When alpha-trisilicon tetranitride (+0.8% biaxial strain in the (11-20) plane) is calculated with PBE, the mean atomic volume is 11 Å³/atom. When unstrained Si3N4 (P31c) is measured, the volume is 10.49 Å³/atom (diffraction).
We ran r²SCAN on potassium hexabromoselenate(IV) (space group Fm-3m, no. 225) and found that its B_0 is 15 GPa. In the lab, it shows a bulk modulus of 16.7 GPa.
We ran rev-vdW-DF2 on WMoSeTe3 (space group P3m1, no. 156) (-1.6% biaxial strain in the (0001) plane) and found that its out-of-plane strain normal to (0001) is 0.779 %.
When Sr2InVO6 (space group Fm-3m) is calculated with LDA, the calculated smallest direct gap is 1.802 eV.
We ran PBE on holmium diboride (space group P6/mmm, no. 191) and found that its mean atomic volume is 12 Å³/atom. When HoB2 (P6/mmm) is measured, the volume is 11.85 Å³/atom (diffraction).
We ran MACE-MPA-0+D3(BJ) (machine-learned potential) on B2NAs (space group P-4m2) (-0.5% biaxial strain in the (110) plane) (remark: doubtful: it relaxed to a cell whose proportions differ from the given one's by over 8%) and found that its mean atomic volume is 9 Å³/atom.
We ran PBEsol on half-Heusler TiPtGe and found that its mean atomic volume is 17 Å³/atom.
When AlBNAs (space group P3m1, no. 156) is calculated with HSE06, the calculated electronic band gap is 0.0 eV.
When InHgO (space group Cmme) (at 9 GPa) is calculated with SCAN, the N(E) within ~0.4 eV of E_F is 0.316 states/eV per atom.
When GeSn4 (space group R-3m, no. 166) (+2.4% uniaxial strain along [010]) is calculated with PBEsol, the N(E) within ~0.2 eV of E_F is 0.089 states/eV per atom.
When In2GaAlSb4 (space group P3m1, no. 156) is calculated with r²SCAN (remark: doubtful: it includes the strain energy of another functional's geometry), the E_form is -0.2 eV per atom.
When Fe2CoPt3Ni2 (space group Pmmm, no. 47) is calculated with PW91, the N(E) within ~0.2 eV of E_F is 0.618 states/eV per atom, the degree of spin polarisation around E_F is -41.11 % and the maximum local spin moment is 3.009 μB.
We ran r²SCAN+D3(BJ) on Al3As2Sb (space group P3m1, no. 156) (+1.5% uniaxial strain along [0001], other dimensions held) and found that its strain energy E_s is 2.416 meV per atom and its uniaxial stress (tension positive) is 2.072 GPa.
We ran GLLB-SC on InAlSe2 (space group Cm) (-1% uniaxial strain along [100]) (remark: doubtful) and found that its electron effective mass m* is 0.28 m_e.
We ran revPBE on CoCu2 (space group P-3m1) (remark: doubtful: it includes the strain energy of another functional's geometry) and found that its E_form is 0.1 eV per atom.
When K2NaInAs2 (space group Ibam) (on the lattice of K2NaGaAs2) is calculated with HSE06@PBE, the calculated smallest direct gap is 1.435 eV.